1. MgYPd4Sn2 (space group R-3m, #166): HISS density of states within about 0.2 eV of the Fermi level 0.322 states/eV per atom
2. BaNiCu2 (space group R-3m, #166): HISS density of states within about 0.2 eV of the Fermi level 0.348 states/eV per atom, mean Fermi velocity 6.700 10⁵ m/s
3. Hf2Ta2C3 (space group C2/m, #12), (0 0 1)-oriented surface, film thickness 5.3 Å: SCAN+rVV10 density of states within about 0.2 eV of the Fermi level 0.549 states/eV per atom
4. Ca4PdIn (space group C2/c, #15), (0 0 1)-oriented surface, film thickness 11.2 Å: rev-vdW-DF2 density of states within about 0.2 eV of the Fermi level 0.636 states/eV per atom
5. Ag5SF4 (space group I4/m, #87), (1 0 0)-oriented surface, film thickness 7.8 Å: vdW-DF-cx density of states within about 0.2 eV of the Fermi level 0.432 states/eV per atom
6. lanthanum cobalt phosphide oxide (space group P4/nmm, #129): DFT-HSE06 density of states within about 0.2 eV of the Fermi level 0.163 states/eV per atom, spin polarisation near the Fermi level 34.82 %, largest spin moment on one atom 0.748 μB [measured: ordered moment = 0.295 μB (powder, for Co, dc magnetisation in the ferromagnetic phase)]
7. Mg2Pd2In3 (space group C2/m, #12), (1 0 0)-oriented surface, film thickness 9.1 Å: DFT-HSE06 density of states within about 0.2 eV of the Fermi level 0.298 states/eV per atom
8. Nb5Se4 (space group I4/m), (101) surface, 9.7 Å film: SG4 density of states within about 0.2 eV of the Fermi level 0.707 states/eV per atom